First-principles data

compound & space group & system & theory & remark & result & lab value \\
\hline
ScBiO4 & Cmmm & - & vdW-DF3-opt1 & - & minimum optical phonon frequency ω$_{min}$ at the Γ point (imaginary modes negative) 75.61 cm-1 & - \\
Ba3MgTa2Se9 & P-3m1 & - & WC & doubtful: it includes the strain energy of another functional's geometry & E$_{f}$ -1.3 eV/atom & - \\
CoIn$_{2}$ & Fddd, no. 70 & at 7.5 GPa & r2SCAN+rVV10 & - & atomic volume 17 A^3/atom & CoIn2 (Fddd) at ambient pressure: volume = 18.46 Å³/atom (diffraction) \\
CoGeMn$_{2}$ & P4/mmm, no. 123 & +1.5% biaxial strain in the (001) plane & MACE-MPA-0 (machine-learned potential) & - & energy difference ΔE with respect to the unstrained lattice 2.200 meV per atom; average in-plane stress (tensile positive) 1.844 GPa & - \\